Q: What does r2SCAN meta-GGA give for a sheet of SSeW?
A: The frequency of the lowest Γ-point optical mode (negative values denote imaginary frequencies) is 203.1 1/cm.

Q: What does PET-OMat-S (machine-learned potential) give for zinc blende HgSe (+2.4% biaxial strain in the (001) plane)?
A: The frequency of the lowest Γ-point optical mode (negative values denote imaginary frequencies) is 105.8 1/cm.

Task: estimate the MACE-MPA-0 (machine-learned potential) result for Ba2YNi4O8 (barium yttrium nickel oxide) (Cmmm).
Answer: frequency of the lowest Γ-point optical mode (negative values denote imaginary frequencies) 53.68 1/cm

Q: What does PBE+D3(BJ) give for CdI2-type NiO2 (-0.75% biaxial strain in the (0001) plane)?
A: The frequency of the lowest Γ-point optical mode (negative values denote imaginary frequencies) is 485.5 1/cm.

Q: What does DFT (PBEsol) give for ordered Sn0.375Si0.625 (Cmm2)?
A: The frequency of the lowest Γ-point optical mode (negative values denote imaginary frequencies) is 52.76 1/cm.

Task: estimate the DFT (PBEsol) result for ZrPtGe (zirconium platinum germanide) (F-43m).
Answer: frequency of the lowest Γ-point optical mode (negative values denote imaginary frequencies) 177.8 1/cm, average high-frequency dielectric constant 17.23, static refractive index n(0) averaged over directions 4.151 and refractive index difference ne − no 0.000

Q: What does DFT (PBEsol) give for CuZnO2 (copper zinc oxide) (P3m1)?
A: The frequency of the lowest Γ-point optical mode (negative values denote imaginary frequencies) is 81.28 1/cm.

Task: estimate the PET-OMat-S (machine-learned potential) result for GaAlP2 (P-4m2).
Answer: frequency of the lowest Γ-point optical mode (negative values denote imaginary frequencies) 121.5 1/cm

Q: What does r2SCAN+rVV10 give for SrAl2HfO6 (strontium aluminum hafnium oxide) (P4/mmm)?
A: The frequency of the lowest Γ-point optical mode (negative values denote imaginary frequencies) is -211.9 1/cm.

Q: What does PET-OMat-S (machine-learned potential) give for Ba2FeTaO6 (P4/mmm) (remark: not the ground state)?
A: The frequency of the lowest Γ-point optical mode (negative values denote imaginary frequencies) is 59.56 1/cm.

Task: estimate the DFT (PBEsol) result for AgCl (P63mc).
Answer: frequency of the lowest Γ-point optical mode (negative values denote imaginary frequencies) 14.86 1/cm

Q: What does DFT (PBEsol) give for a sheet of GeS (+2.4% uniaxial strain in its plane, at right angles to a shortest lattice vector, other dimensions held)?
A: The frequency of the lowest Γ-point optical mode (negative values denote imaginary frequencies) is 86.82 1/cm.

Q: What does PET-MAD-S 1.6 (machine-learned potential) give for TiHfMoSi6 (titanium hafnium molybdenum silicide) (P2)?
A: The frequency of the lowest Γ-point optical mode (negative values denote imaginary frequencies) is 133.6 1/cm.

Q: What does DFT-LDA give for ordered In0.25Ga0.75Sb (R3m)?
A: The frequency of the lowest Γ-point optical mode (negative values denote imaginary frequencies) is 30.78 1/cm.

Q: What does AM05 give for the Ti-Ta-Ru compound TiTaRu2 (P4/mmm)?
A: The frequency of the lowest Γ-point optical mode (negative values denote imaginary frequencies) is 130.8 1/cm.

Q: What does PET-OMat-S (machine-learned potential) give for ordered In0.375Al0.625Sb (Cm)?
A: The frequency of the lowest Γ-point optical mode (negative values denote imaginary frequencies) is 30.84 1/cm.

Task: estimate the DFT (PBE) result for LiNO3 (R-3c).
Answer: frequency of the lowest Γ-point optical mode (negative values denote imaginary frequencies) 114.7 1/cm, average high-frequency dielectric constant 2.601, static refractive index n(0) averaged over directions 1.613 and refractive index difference ne − no -0.276
When it is measured, the refractive index is 1.729 (powder, at 589 nm, in the basal plane, grain immersion in white light).

Task: estimate the PET-MAD-S 1.6+D3(BJ) (machine-learned potential) result for Sb2Te3 (R-3m).
Answer: frequency of the lowest Γ-point optical mode (negative values denote imaginary frequencies) 51.61 1/cm

Task: estimate the MACE-MPA-0 (machine-learned potential) result for Ti3Mo3Al2C4 (P3m1).
Answer: frequency of the lowest Γ-point optical mode (negative values denote imaginary frequencies) 63.04 1/cm

Task: estimate the DFT (PBEsol) result for TlPI4 (Cmmm).
Answer: frequency of the lowest Γ-point optical mode (negative values denote imaginary frequencies) -96.54 1/cm

Q: What does DFT (PBE) give for HfV3O8 (Immm)?
A: The frequency of the lowest Γ-point optical mode (negative values denote imaginary frequencies) is -95.64 1/cm.

Q: What does PET-MAD-S 1.6 (machine-learned potential) give for FGa2Sb (R-3m)?
A: The frequency of the lowest Γ-point optical mode (negative values denote imaginary frequencies) is -147.5 1/cm.

Q: What does SevenNet-l3i5 (machine-learned potential) give for LiScCu2O4 (lithium scandium copper oxide) (P4/mmm)?
A: The frequency of the lowest Γ-point optical mode (negative values denote imaginary frequencies) is -76.90 1/cm.

Q: What does GFN1-xTB (tight binding) give for Al3P2As (P3m1)?
A: The frequency of the lowest Γ-point optical mode (negative values denote imaginary frequencies) is 60.50 1/cm.

Q: What does PET-OMat-S (machine-learned potential) give for WTiO4 (tungsten titanium oxide) (Cmmm) (remark: doubtful: it relaxed to a cell whose proportions differ from the given one's by over 8%)?
A: The frequency of the lowest Γ-point optical mode (negative values denote imaginary frequencies) is -277.0 1/cm.

Task: estimate the PET-OMAD-S (machine-learned potential) result for NaYAsBr (R3m) (at 2 GPa).
Answer: frequency of the lowest Γ-point optical mode (negative values denote imaginary frequencies) 87.52 1/cm

Q: What does DFT-LDA give for SeTe (P3_221) (-0.8% biaxial strain in the (0001) plane)?
A: The frequency of the lowest Γ-point optical mode (negative values denote imaginary frequencies) is 44.00 1/cm.

Q: What does DFT (PBEsol) give for BaClNSr (R3m) (on the lattice of BaSrNBr)?
A: The frequency of the lowest Γ-point optical mode (negative values denote imaginary frequencies) is 71.68 1/cm.

Q: What does GFN1-xTB (tight binding) give for wurtzite InN (P63mc) (-0.5% uniaxial strain along [0001])?
A: The frequency of the lowest Γ-point optical mode (negative values denote imaginary frequencies) is 67.39 1/cm.

Q: What does SevenNet-0+D3(BJ) (machine-learned potential) give for BaGe2MgO8Sr2 (P-3m1)?
A: The frequency of the lowest Γ-point optical mode (negative values denote imaginary frequencies) is -92.99 1/cm.

Task: estimate the SevenNet-l3i5 (machine-learned potential) result for Rb6TlAlO6 (rubidium thallium aluminum oxide) (Cm).
Answer: frequency of the lowest Γ-point optical mode (negative values denote imaginary frequencies) 20.14 1/cm

Q: What does DFT-LDA give for Li2ClI (R-3m) (-2.4% biaxial strain in the (10-10) plane)?
A: The frequency of the lowest Γ-point optical mode (negative values denote imaginary frequencies) is 75.56 1/cm and the average high-frequency dielectric constant is 4.006.